Calculated properties

1. Rh4NiMn5 [P3m1]: HSE magnetic moment 2.3 μB/atom
2. NiLa4O8 [Cmmm, orthorhombic], shear strain of +4.5% between the [010] and [001] directions: GGA-PBEsol (remark: doubtful: the cells may differ in a second way, such as a distortion that only some of them made, so their differences needn't come from the stated change) theoretical band gap 0.8 eV
3. Ga2MgTe4 [C2, monoclinic]: GGA-PBEsol median energy of the optical transitions 3.872 eV, energy relative to the I-42m order -17.81 meV/atom
4. CH4N2O [P21212, orthorhombic], under 0.5 GPa pressure: rVV10 volume 8 Å³/atom
5. PbLu3C [Pm-3m, cubic], with the lattice vectors of Lu3SnC: OFR2 density of states within about 0.2 eV of the Fermi level 0.415 states/eV per atom
6. Zr3TiSb2As2 [P-3m1], P3m1 order with 5% unlike pairs: HSE (remark: doubtful: a label or description may not fit the structure that was computed) theoretical band gap 0.0 eV
7. Nb16CuPt [Cmmm], +2.4% biaxial strain in the (010) plane: GGA-PBEsol theoretical band gap 0.0 eV
8. GeNbF6 [Fm-3m, cubic]: r²SCAN (remark: doubtful: the average over energy may be far from the value at the Fermi level itself, and can even change the other way) density of states within about 0.2 eV of the Fermi level 1.809 states/eV per atom
9. Ti2Se3Te [P-6m2], -1.2% uniaxial strain along [0001]: rev-vdW-DF2 density of states within about 0.4 eV of the Fermi level 0.674 states/eV per atom, energy relative to the unstrained cell 0.520 meV/atom, uniaxial stress, positive in tension -0.517 GPa
10. VZrS3Se [Pm, monoclinic]: rVV10 density of states within about 0.2 eV of the Fermi level 0.502 states/eV per atom, spin polarisation near the Fermi level 87.59 %, largest spin moment on one atom 1.069 μB
11. NiCr3N [P-4m2, tetragonal]: GGA-PBEsol volume 10 Å³/atom
12. YSiGe [P63/mmc, hexagonal]: AM05 (remark: doubtful) density of states within about 0.2 eV of the Fermi level 0.497 states/eV per atom
13. MoZrTi2S8 [P2/m, monoclinic]: r2SCAN+rVV10 magnetic moment 0.2 μB/atom
14. YTeS [Cm, monoclinic]: GGA-PBEsol (remark: without LO-TO splitting) highest zone-center phonon 290 cm-1
15. CdBeSiO4 [I-4, tetragonal]: GGA-PBEsol volume 11 Å³/atom
16. SnGe [Amm2]: r²SCAN density of states within about 0.2 eV of the Fermi level 0.362 states/eV per atom
17. B2 ScRu [Pm-3m]: WC elastic constant C44 49.97 GPa, Poisson's ratio (Hill average) 0.334, longitudinal speed of sound in a polycrystal 5.627 km/s, transverse speed of sound in a polycrystal 2.809 km/s, elastic Debye temperature 372.3 K
18. AlGeP [P3m1, trigonal]: DFT-LDA theoretical band gap 0.6 eV
19. ScGe2BiTe5 [P3m1, trigonal]: GW (G0W0@PBEsol) theoretical smallest direct gap 0.919 eV
20. YI3 [P63/m, hexagonal], with the lattice vectors of NpI3: r²SCAN (remark: without LO-TO splitting) highest zone-center phonon 134 cm-1
21. Pb2BaTe3 [P-3m1, trigonal], +0.5% (0001) biaxial strain: evGW0@PBEsol theoretical band gap 1.7 eV
22. MnSrSb2 [P4/nmm, tetragonal]: EV93 largest spin moment on one atom 3.878 μB [experimental value: MnSrSb2 (orthorhombic Pnma): ordered moment 4 μB (single crystal, for Mn, 80 K, single-crystal neutron diffraction)]
23. Sc3Te4 [C2/m, monoclinic]: PET-OMat-S (machine-learned potential) bulk modulus 42 GPa
24. Pb2RbCsBr6 [P4/mmm, tetragonal], shear strain of +1.2% between the [110] and [001] directions: GGA-PBEsol energy relative to the unstrained cell 0.065 meV/atom, shear stress 0.043 GPa
25. MoCrO6 [P4/mmm, tetragonal]: r²SCAN lattice constant a 3.715 Å, lattice constant c 7.370 Å, density 3.981 g/cm³, mean distance to the nearest neighbour 1.833 Å, shortest distance from Mo to its first shell of neighbours 1.858 Å, longest distance from Mo to its first shell of neighbours 1.893 Å
26. SnAgPd2 [P4/mmm, tetragonal]: MACE-MPA-0 (machine-learned potential) bulk modulus 111 GPa
27. AlAuBaF6 [P312, trigonal], under 1.5 GPa pressure: evGW0@r2SCAN theoretical band gap 5.3 eV
28. AlWV2 [P42/mmc, tetragonal]: r²SCAN density 9.052 g/cm³, mean distance to the nearest neighbour 2.441 Å, lattice constant a 4.765 Å, lattice constant c 5.054 Å, mean distance from the W site to its 14 nearest neighbours 2.804 Å
29. TiZrMg2O6 [R3, rhombohedral], +1% (11-20) biaxial strain: SevenNet-0 (machine-learned potential) volume 11 Å³/atom
30. TaNb2MoC4 [P1], P1 order: GGA-PBEsol bulk modulus 327 GPa
31. Co10Au2In3Bi [Pmmm]: MACE-MPA-0 (machine-learned potential) bulk modulus 146 GPa
32. PdFe5Pt2 [Imm2, orthorhombic], with the lattice vectors of Mn2Fe5Pd: HSE magnetic moment 1.9 μB/atom